DFT results

Compound  Symmetry  Case  Functional  Remark  top zone-centre optical mode [cm⁻¹]  measured
InGa₃Al₂N₆  C222  biaxially strained by -3% in the (001) plane  DFT (PBEsol)  without LO-TO splitting  727  -
Cd₆Ni  R-3  -  DFT (r2SCAN)  without LO-TO splitting  148  -
CrMn₂AlB₄  Pmmm  -  DFT (PBEsol)  without LO-TO splitting  951  -
yttrium aluminium garnet  Ia-3d  lattice parameters set to Y₃Fe₅O₁₂ values  DFT (r2SCAN)  without LO-TO splitting  785  unstrained Y3Al5O12 (garnet, Ia-3d): highest zone-centre phonon 857 cm⁻¹ (powder, 300 K, Raman spectroscopy)